Compound	Space group	Case	Functional	Average volume per atom [Å3/atom]	lab value
Cs2MnVCl6	Fm-3m	-	GGA-PBE	26.6	-
CoPO₃F	P6₃mc, No. 186	-	r2SCAN+U+rVV10	11.2	-
AsF	P2₁/m, No. 11	-	r2SCAN+rVV10	17.8	-
Ga₂(HPO₃)₃	Pm, No. 6	-	GGA-PBE	17.6	Ga2(HPO3)3 (P63/m): volume = 11.55 Å³/atom (diffraction)
SrZrN2	R-3m	no spin	r²SCAN	14.6	-
Na₃H(OH)₂	Ama2, No. 40	-	GGA-PBE	13.4	-
SrMgZnN₂	P2₁/c, No. 14	-	HSEsol	13.5	-
Y2AsI2	P-3m1	-	r2SCAN+rVV10	31.6	-
RaSrTe4	I422	-	r2SCAN+rVV10	38.2	-
tavorite-type Fe(SO₄)(OH)	-	-	r2SCAN+U	11.0	-
PdAu₂Bi₃	P6₃/mcm, No. 193	-	r²SCAN	24.7	-
PbTa₂O₆	P3̄1m, No. 162	-	HSE	14.6	-